Calculated properties

Q: What does PBE+D3(BJ) give for HfZrSn2S8 [Pm, #6] (+2% (001) biaxial strain)?
A: The lattice parameter a is 8.724 Å, the unit-cell edge length b is 3.713 Å, the c-axis lattice parameter is 8.523 Å, the mass density is 4.607 g/cm³, the average nearest-neighbor distance is 2.552 Å and the smallest first-neighbour distance of sulfur is 2.503 Å.

Task: estimate the DFT (r2SCAN) result for Pb2ZrTiO6 [Fm-3m, #225] (under 2.5 GPa).
Answer: lattice parameter a 8.057 Å, mass density 8.248 g/cm³, average nearest-neighbor distance 2.145 Å, smallest first-neighbour distance of lead 2.849 Å, longest Pb bond length in the first coordination shell 2.849 Å and ΔV/V0 -1.330 %

Q: What does DFT (PBE) give for MgZnSSe [P3m1, #156] (+1% (0001) biaxial strain)?
A: The lattice parameter a is 4.078 Å, the c-axis lattice parameter is 26.29 Å, the mass density is 3.521 g/cm³, the average nearest-neighbor distance is 2.456 Å, the smallest first-neighbour distance of magnesium is 2.462 Å and the longest Mg bond length in the first coordination shell is 2.593 Å.

Q: What does DFT (PBEsol) give for ordered GaP0.5Sb0.5 [R3m, #160]?
A: The lattice parameter a is 4.087 Å, the c-axis lattice parameter is 40.16 Å, the mass density is 5.012 g/cm³ and the average nearest-neighbor distance is 2.448 Å.

Task: estimate the DFT (r2SCAN) result for Cu2In3Sn [Amm2, #38] (under 3 GPa).
Answer: lattice parameter a 4.373 Å, unit-cell edge length b 3.220 Å, c-axis lattice parameter 16.98 Å, mass density 8.198 g/cm³, average nearest-neighbor distance 2.791 Å and longest Sn bond length in the first coordination shell 3.235 Å

Task: estimate the DFT (PBEsol) result for In2AlGaAs4 [Pm, #6] (+0.5% [100] uniaxial strain).
Answer: lattice parameter a 7.201 Å, unit-cell edge length b 4.135 Å, c-axis lattice parameter 20.43 Å, mass density 5.127 g/cm³, average nearest-neighbor distance 2.498 Å and smallest first-neighbour distance of aluminum 2.451 Å

Task: estimate the DFT (PBEsol) result for a nanosheet of BiCl3.
Answer: lattice parameter a 6.998 Å, average nearest-neighbor distance 2.721 Å, thickness between the outermost atoms 3.109 Å, smallest first-neighbour distance of chlorine 2.721 Å and longest Cl bond length in the first coordination shell 2.721 Å

Q: What does DFT (PBE) give for greenockite (CdS) (+1% (0001) biaxial strain)?
A: The lattice parameter a is 4.242 Å, the c-axis lattice parameter is 6.768 Å, the mass density is 4.550 g/cm³, the average nearest-neighbor distance is 2.578 Å, the smallest first-neighbour distance of cadmium is 2.578 Å and the longest Cd bond length in the first coordination shell is 2.578 Å.
As measured, unstrained CdS (P63mc) has a = 4.136, c = 6.714 Å. As measured, unstrained CdS (greenockite, P63mc) has a density of 4.8261 g/cm³ (X-ray).

Task: estimate the r²SCAN+D3(BJ) result for ordered Hf0.75Zr0.25Se2 [C2/m, #12] (-1% (100) biaxial strain).
Answer: lattice parameter a 12.44 Å, unit-cell edge length b 7.436 Å, c-axis lattice parameter 6.435 Å, mass density 7.022 g/cm³, average nearest-neighbor distance 2.656 Å and smallest first-neighbour distance of hafnium 2.654 Å

Task: estimate the DFT (PBEsol) result for TiBiFe2O6 [R3, #146] (remark: not the ground state).
Answer: lattice parameter a 5.292 Å, c-axis lattice parameter 14.19 Å, mass density 6.728 g/cm³, average nearest-neighbor distance 1.977 Å and smallest first-neighbour distance of iron 1.944 Å

Task: estimate the DFT (PBEsol) result for MgCdSn2O6 [R3].
Answer: lattice parameter a 5.398 Å, c-axis lattice parameter 14.43 Å, mass density 6.434 g/cm³ and average nearest-neighbor distance 2.071 Å

Q: What does DFT (r2SCAN) give for Sc2LuAlO6 [P-6m2, #187] (under 3 GPa)?
A: The lattice parameter a is 3.406 Å, the c-axis lattice parameter is 11.70 Å, the mass density is 5.480 g/cm³, the average nearest-neighbor distance is 1.997 Å, the smallest first-neighbour distance of aluminum is 1.790 Å and the longest Al bond length in the first coordination shell is 1.966 Å.

Task: estimate the DFT (PBE) result for Sc2PBr3 [P4/mmm, #123].
Answer: lattice parameter a 5.381 Å, c-axis lattice parameter 5.322 Å, mass density 3.887 g/cm³ and average nearest-neighbor distance 2.671 Å

Q: What does DFT (PBEsol) give for SrMg2N2 [P4mm, #99]?
A: The lattice parameter a is 3.775 Å, the c-axis lattice parameter is 5.686 Å, the mass density is 3.366 g/cm³, the average nearest-neighbor distance is 2.151 Å, the smallest first-neighbour distance of nitrogen is 2.039 Å and the longest N bond length in the first coordination shell is 2.223 Å.

Task: estimate the DFT (PBE) result for CoNiSi4 [C2/m, #12] (-1.5% [001] uniaxial strain).
Answer: lattice parameter a 12.71 Å, unit-cell edge length b 3.832 Å, c-axis lattice parameter 6.511 Å, mass density 4.899 g/cm³, average nearest-neighbor distance 2.312 Å and smallest first-neighbour distance of silicon 2.292 Å

Task: estimate the DFT (PBE) result for Na2CO3 [C2/m, #12] (+1.2% (001) biaxial strain).
Answer: lattice parameter a 9.066 Å, unit-cell edge length b 5.404 Å, c-axis lattice parameter 6.078 Å, mass density 2.420 g/cm³, average nearest-neighbor distance 1.694 Å and smallest first-neighbour distance of sodium 2.344 Å
Experiment gives Na2CO3 (C2/m) a = 8.905, b = 5.237, c = 6.045 Å (on the paper's own axes). Experiment gives unstrained Na2CO3 (C2/m) a density of 2.53 g/cm³ (printed as specific gravity).

Q: What does DFT (PBEsol) give for ordered Sn0.375Si0.625 [Cm, #8]?
A: The lattice parameter a is 13.83 Å, the unit-cell edge length b is 4.085 Å, the c-axis lattice parameter is 7.168 Å, the mass density is 4.132 g/cm³, the average nearest-neighbor distance is 2.465 Å and the β (conventional cell) is 99.73 °.

Task: estimate the DFT (PBEsol) result for NbFeSb [F-43m].
Answer: lattice parameter a 5.887 Å, mass density 8.807 g/cm³ and average nearest-neighbor distance 2.549 Å
Measurements on NbFeSb (F-43m) find a = 5.953 Å (polycrystal, X-ray diffraction).

Q: What does DFT (PBE) give for Sn2Si4CGe5 [P3m1, #156]?
A: The lattice parameter a is 3.969 Å, the c-axis lattice parameter is 19.69 Å, the mass density is 4.482 g/cm³ and the average nearest-neighbor distance is 2.347 Å.

Q: What does DFT (PBEsol) give for L12 Nb3Si?
A: The lattice parameter a is 4.025 Å, the mass density is 7.816 g/cm³ and the average nearest-neighbor distance is 2.846 Å.
Measurements on Nb3Si (Pm-3m) find a = 4.22 Å (diffraction). Measurements on Nb3Si (hexagonal) find a density of 7.8 g/cm³.

Task: estimate the DFT (LDA) result for Cs2NaFeF6 [Fm-3m, #225].
Answer: lattice parameter a 8.481 Å, mass density 4.995 g/cm³ and average nearest-neighbor distance 2.188 Å
In the lab, it shows a = 8.739 Å (elpasolite, metastable high-pressure phase, diffraction).

Task: estimate the PBE+D3(BJ) result for HfSSe [P-6m2, #187] (under 1 GPa).
Answer: lattice parameter a 3.557 Å, mass density 7.233 g/cm³, average nearest-neighbor distance 2.617 Å and mean bond length between the Hf site and its 6 nearest neighbours 2.617 Å

Q: What does DFT (r2SCAN) give for HfGeO4 [I41/a] (at 5 GPa)?
A: The lattice parameter a is 4.821 Å, the c-axis lattice parameter is 10.38 Å, the mass density is 8.674 g/cm³, the average nearest-neighbor distance is 1.824 Å, the smallest first-neighbour distance of hafnium is 2.111 Å and the longest Hf bond length in the first coordination shell is 2.226 Å.
Experimentally, HfGeO4 (scheelite, I41/a) at ambient pressure has a = 4.85, c = 10.5 Å.

Q: What does DFT (PBEsol) give for SiCO4 [P2, #3] (-2.4% (010) biaxial strain)?
A: The lattice parameter a is 4.832 Å, the unit-cell edge length b is 4.452 Å, the c-axis lattice parameter is 7.745 Å, the mass density is 3.113 g/cm³, the average nearest-neighbor distance is 1.436 Å and the smallest first-neighbour distance of carbon is 1.355 Å.

Q: What does DFT (PBE) give for Sr2RuNbO6 [P4/mmm, #123] (+2% (001) biaxial strain)?
A: The lattice parameter a is 4.113 Å, the c-axis lattice parameter is 7.905 Å, the mass density is 5.775 g/cm³, the average nearest-neighbor distance is 2.153 Å, the smallest first-neighbour distance of ruthenium is 2.014 Å and the longest Ru bond length in the first coordination shell is 2.057 Å.

Q: What does DFT (PBEsol) give for H2TiWO6 [R3, #146]?
A: The lattice parameter a is 4.583 Å, the c-axis lattice parameter is 13.93 Å, the mass density is 6.482 g/cm³ and the average nearest-neighbor distance is 1.532 Å.

Q: What does DFT (r2SCAN) give for ZrPt3Si2Ge2 [Pm, #6]?
A: The lattice parameter a is 5.780 Å, the unit-cell edge length b is 3.749 Å, the c-axis lattice parameter is 6.296 Å, the mass density is 10.69 g/cm³, the average nearest-neighbor distance is 2.486 Å and the β (conventional cell) is 91.08 °.

Q: What does PBE+D3(BJ) give for ordered Cd0.5Hg0.5I2 [P-4m2, #115]?
A: The lattice parameter a is 4.401 Å, the c-axis lattice parameter is 12.47 Å, the mass density is 5.641 g/cm³, the average nearest-neighbor distance is 2.826 Å, the smallest first-neighbour distance of mercury is 2.836 Å and the longest Hg bond length in the first coordination shell is 2.836 Å.

Q: What does DFT (PBE) give for rhombohedral Al4C3 [R-3m, #166] (+2% [0001] uniaxial strain)?
A: The lattice parameter a is 3.348 Å, the c-axis lattice parameter is 25.63 Å, the mass density is 2.882 g/cm³, the average nearest-neighbor distance is 1.991 Å, the smallest first-neighbour distance of carbon is 1.956 Å and the longest C bond length in the first coordination shell is 2.238 Å.
When unstrained Al4C3 (D71, R-3m) is measured, a = 3.33, c = 24.94 Å. When unstrained Al4C3 (R-3m) is measured, the density is 2.99 g/cm³ (specific gravity).

Q: What does DFT (PBE) give for InGaZnO4 [R3m, #160] (-1% (0001) biaxial strain)?
A: The lattice parameter a is 3.327 Å, the c-axis lattice parameter is 26.39 Å, the mass density is 6.181 g/cm³, the average nearest-neighbor distance is 2.007 Å, the smallest first-neighbour distance of indium is 2.211 Å and the longest In bond length in the first coordination shell is 2.212 Å.
In the lab, InGaZnO4 (R-3m) shows a density of 6.1 g/cm³ (single crystal, epitaxial film, X-ray reflectivity).

Q: What does DFT (PBE) give for NdFeSi [P4/nmm, #129] (-1.5% (001) biaxial strain)?
A: The lattice parameter a is 4.007 Å, the c-axis lattice parameter is 6.959 Å, the mass density is 6.782 g/cm³, the average nearest-neighbor distance is 2.528 Å, the smallest first-neighbour distance of neodymium is 2.963 Å and the longest Nd bond length in the first coordination shell is 3.333 Å.
When unstrained NdFeSi (PbFCl type, P4/nmm) is measured, a = 4.057, c = 6.893 Å.

Task: estimate the DFT (PBE) result for Cu3CSe [Amm2, #38].
Answer: lattice parameter a 3.985 Å, unit-cell edge length b 6.134 Å, c-axis lattice parameter 5.338 Å, mass density 7.168 g/cm³, average nearest-neighbor distance 2.118 Å and smallest first-neighbour distance of copper 2.010 Å